First-principles data

1. Ba2F12Rb2V3 [R-3m]: r²SCAN+U enthalpy of formation -3.33 eV atom⁻¹
2. CuO2Pd [Pmna]: r²SCAN enthalpy of formation -0.71 eV atom⁻¹
3. cubic Laves phase Fe2Np: r²SCAN enthalpy of formation 0.02 eV atom⁻¹
4. anti-Ruddlesden-Popper Sr4Sb2O [I4/mmm]: GGA-PBE enthalpy of formation -1.58 eV atom⁻¹
5. Hg2Np3Ru4Zr3 [P4/mmm]: GGA-PBE enthalpy of formation -0.25 eV atom⁻¹
6. weissbergite (TlSbS2) [P-1]: GGA-PBE enthalpy of formation -0.34 eV atom⁻¹
7. CoHO2 [Pmn21]: r²SCAN+U enthalpy of formation -1.17 eV atom⁻¹
8. WRe2Ni2Os [P21/m]: r²SCAN enthalpy of formation -0.03 eV atom⁻¹
9. Cl2HgO4Si2 [P-1]: r²SCAN+rVV10 enthalpy of formation -2.27 eV atom⁻¹
10. Se4SnTl2Zn [I-42m]: HSEsol enthalpy of formation -0.53 eV atom⁻¹
11. CrSe2Tl [R3m]: r²SCAN+rVV10 enthalpy of formation -0.72 eV atom⁻¹
12. Au2LiPdSn4 [P63mc]: r²SCAN enthalpy of formation -0.34 eV atom⁻¹
13. Mg2MoO8W [C2], treated as non-magnetic: r²SCAN enthalpy of formation -2.52 eV atom⁻¹
14. FeGa2MnNi4 [P4/mmm]: r²SCAN enthalpy of formation -0.31 eV atom⁻¹
15. AsFeLaN [P4/nmm]: r²SCAN enthalpy of formation -0.75 eV atom⁻¹
16. Al8Os2Re3W3 [P4mm]: r²SCAN enthalpy of formation -0.38 eV atom⁻¹
17. KSc2F7 [C2], no spin: r²SCAN+U enthalpy of formation -4.03 eV atom⁻¹
18. NaMnF3 [Pnma]: r²SCAN enthalpy of formation -2.94 eV atom⁻¹
19. AgLuSe2 [R3m]: r²SCAN enthalpy of formation -1.32 eV atom⁻¹
20. LiO4V2 spinel: r²SCAN+U enthalpy of formation -2.49 eV atom⁻¹
21. kagome FeSn [P6/mmm]: r²SCAN enthalpy of formation 0.07 eV atom⁻¹
22. Fe2Hf5O12 [P-1]: GGA-PBE enthalpy of formation -2.84 eV atom⁻¹
23. Ag3Mg2F7 [I4/mmm]: r²SCAN enthalpy of formation -2.50 eV atom⁻¹
24. Cl3N3SiZr2 [P31m]: r²SCAN+rVV10 enthalpy of formation -1.59 eV atom⁻¹
25. Se2Ta [Pnnm]: GGA-PBE enthalpy of formation -0.62 eV atom⁻¹
26. VTcCl6 [P-31c]: r²SCAN+U+rVV10 enthalpy of formation -1.25 eV atom⁻¹
27. KRh2Sb2 [I4/mmm]: r²SCAN+rVV10 enthalpy of formation -0.53 eV atom⁻¹
28. LiMoO2 [C2/c]: r²SCAN enthalpy of formation -1.99 eV atom⁻¹
29. AgCd [P31m]: r²SCAN enthalpy of formation -0.07 eV atom⁻¹ [measured: AgCd (Pm-3m): formation enthalpy -18 kJ/mol]
30. CuF4Li2 [C2/c]: r²SCAN enthalpy of formation -2.59 eV atom⁻¹
31. CsSnIO6 [Imma]: r²SCAN enthalpy of formation -1.13 eV atom⁻¹
32. As2Sr2Zn [Ibam]: r²SCAN enthalpy of formation -1.15 eV atom⁻¹